{"formula": "nickel trialuminide", "sg": "No. 65", "case": "neutral Al vacancy defect (next to 8 Al and 4 Ni), 32-atom cell, Ni-rich growth conditions", "xc": "DFT-PBEsol", "remark": "doubtful", "formation energy [eV]": 0.53}
{"formula": "CuPt-ordered In0.5Ga0.5P", "xc": "DFT-PBE", "shear modulus (Hill average) [GPa]": 38.32, "Young's modulus (Hill average) [GPa]": 96.27, "elastic constant C11 [GPa]": 120.7, "elastic constant C12 [GPa]": 39.15, "elastic constant C13 [GPa]": 34.02, "elastic constant C33 [GPa]": 137.1}
{"formula": "GaBSb2", "sg": "No. 156", "case": "neutral Ga vacancy defect (site 2 of 2), supercell size: 32 atoms", "xc": "DFT-r2SCAN", "mean outward shift of the defect site's first shell of neighbours [Å]": -0.303, "largest shift of a host atom [Å]": 0.343}
{"formula": "L1₁-ordered PtCu(10-10) slab", "case": "5.4 Å thick film", "xc": "DFT-PBEsol", "work function [eV]": 5.19}
{"formula": "ordered Mg0.5Zn0.5O(110) slab", "sg": "No. 123", "case": "8.6 Å thick film", "xc": "DFT-HSE06", "theoretical smallest direct gap [eV]": 4.026, "lab value": "Mg0.5Zn0.5O (alloy, P63mc): band gap = 4.5 eV (film)"}
{"formula": "Te8S(100) slab", "sg": "No. 5", "case": "7.4 Å thick film", "xc": "DFT-PBE", "ionization energy [eV]": 4.68}
{"formula": "α-titanium monoxide(010) slab", "case": "4.1 Å thick film", "xc": "DFT (LDA)", "work function [eV]": 2.99, "lab value": "TiO (phase not stated): work function = 4.7 eV (photoemission spectroscopy)"}
{"formula": "scandium indium telluride ScIn3Te4", "case": "(100)-oriented film, ca. 8 Å thick", "xc": "PW91", "electron affinity [eV]": 4.42}
{"formula": "Lu2LaYB16", "sg": "Pm", "xc": "DFT-PBEsol", "volume [Å³ per atom]": 10.0}
{"formula": "1T-TiSSe", "sg": "No. 156", "xc": "DFT-PBEsol", "density of states at the Fermi level [states/eV per atom]": 0.225, "mean Fermi velocity [10⁵ m/s]": 3.017}
{"formula": "lithium copper sulfide LiCuS", "sg": "No. 194", "case": "(11-20) surface plane, 9.7 Å thick film", "xc": "r2SCAN+D3(BJ)", "ionization energy [eV]": 5.68}
{"formula": "intermetallic Zn2Cd3In3", "sg": "No. 1", "xc": "DFT-r2SCAN", "density of states within about 0.4 eV of the Fermi level [states/eV per atom]": 0.318}
{"formula": "intermetallic TiMo(010) slab", "sg": "No. 65", "case": "13.8 Å thick film", "xc": "DFT-r2SCAN", "density of states within about 0.2 eV of the Fermi level [states/eV per atom]": 1.060}
{"formula": "kesterite-type CZGSe", "case": "neutral Cu-on-Ge antisite defect, 32-atom cell, chemical potentials of the pure elements", "xc": "MACE-MPA-0 (machine-learned potential)", "formation energy [eV]": 0.70}
{"formula": "In2NAs", "sg": "No. 31", "xc": "PET-OMat-S+D3(BJ) (machine-learned potential)", "volume [Å³ per atom]": 21.1}
{"formula": "ordered Ga0.5Al0.5As", "sg": "No. 31", "case": "Sn atom occupying an Al lattice site, substituted fraction x = 1/8", "xc": "DFT (LDA)", "remark": "doubtful: it includes the strain energy of another functional's geometry", "substitution energy [eV]": 1.79}